Simulation summary

formula  space group  case  theory  average volume per atom [Å³ per atom]  measured
AgCdInSb2  Cmc21  -  DFT (PBE)  26  -
monoclinic HfZrGe₂O₈  Cm, No. 8  -  r2SCAN meta-GGA  13  -
trigonal PbCaSb₄O₁₂  P-31m, No. 162  -2% [1-100] uniaxial strain  DFT (PBEsol)  14  -
hexagonal LiRh  P-6m2, No. 187  -  SevenNet-l3i5 (machine-learned potential)  14  -
Zn5Ge  R32  +1.5% biaxial strain in the (0001) plane  DFT (PBE)  17  -
GeS2  Pa-3  -  vdW-DF-cx  18  GeS2 (I-42d): volume 22.88 Å³/atom (diffraction)
cubic Cr₃Ge  Pm-3m, No. 221  -  DFT (PBE)  12  -
monoclinic Pd₄GeSi₃  P2₁/m, No. 11  -  SevenNet-0 (machine-learned potential)  15  -
orthorhombic Ag₂CuSn  Pmm2, No. 25  -1% equibiaxial strain in (001)  DFT (PBE)  18  -
rhombohedral Bi₂InSbS₆  R3m, No. 160  -  rVV10  25  -
hexagonal BaSb₂  P6/mmm, No. 191  -  PW91  37  BaSb2 (P21/m): volume 34.73 Å³/atom (293 K, diffraction)
SnSiGe2  I-42d  +2% uniaxial strain along [001]  DFT (PBE)  26  -